DFT results

| formula | space group | system | theory | remark | calculated E_gap [eV] | experiment |
|---|---|---|---|---|---|---|
| MgAl2HfO6 | R3 | - | BLYP | - | 5.20 | - |
| rhombohedral In₃Al₄P₄As₃ | R3m | at 4 gigapascals | HSE | - | 1.39 | - |
| rhombohedral SrGa₂H₆ | R3m | fixed RaGa₂H₆ cell | RS-DDH+SOC | - | 3.79 | - |
| trigonal Ga₂AlN₃ | P3m1 | uniaxially strained by +1.5% along [0001] | HSE | - | 3.50 | Ga2AlN3 (alloy, P63mc): band gap 4.09 eV (film, photoluminescence peak) |
| KLiZnTe2 | I-4m2 | - | HSE | - | 2.40 | - |
| triclinic ordered Hg₀.₅Zn₀.₅Se₀.₈₇₅S₀.₁₂₅ | P1 | - | DFT-LDA | doubtful: the gap is so narrow that the bands may be crossed or inverted | 0.06 | - |
| orthorhombic SrCaCuGa | Amm2 | - | HISS | - | 0.00 | - |
| Zr3Sb | Pm-3m | - | HISS | - | 0.00 | - |
| monoclinic KSnFI₂ | P2₁/m | - | Hartree-Fock | - | 8.61 | - |
| Zr3IrCuNiAl3 | P-6 | - | DFT-LDA | - | 0.00 | - |
| hexagonal Ru₅Cu | P-6m2 | - | HSE | - | 0.00 | - |
| monoclinic PbGe₃O₈ | P2/m | fixed SnGe₃O₈ cell | r²SCAN | - | 1.39 | - |
| Mg2Cd2ZnTe5 | R3m | +2.25% shear strain between [0001] and [1-100] | HSE12 | - | 2.31 | - |
| tetragonal ordered BeS₀.₅Te₀.₅ | I-42d | +1.2% isotropic strain within the (001) plane | HSE | - | 2.86 | - |
| orthorhombic CsAuS | Cmcm | - | HSE | - | 2.79 | - |
| Zr2CuZn6 | P6/mmm | on the lattice of Zr2AgZn6 | HSE | - | 0.00 | - |
| PF3 | Ama2 | at 0.5 GPa | DD-RSH-CAM | - | 10.81 | - |
| HgTe | F-43m | - | r²SCAN0 | - | 0.38 | band gap 0.0 eV (zincblende, 298 K, zero-gap, direct) |
| rutile HfO2 | P42/mnm | - | TASK | - | 5.53 | HfO2 (amorphous): band gap 5.7 eV (electron energy loss spectroscopy) |
| TaAl | I41/amd | - | HSE | - | 0.00 | TaAl (phase not stated): band gap 0 eV (metallic, no gap) |
| LiAgIn2 | Fm-3m | - | HSE | - | 0.00 | - |
| tetragonal ordered Mg₀.₅Cd₀.₂₅Zn₀.₂₅O | P4mm | - | HSE | - | 2.12 | - |
| tetragonal AlB₂N₂P | I-4m2 | uniaxially strained by +3% along [001] | DD-RSH-CAM | - | 2.37 | - |
| hexagonal TiPdIn | P6₃/mmc | - | HSE | - | 0.00 | - |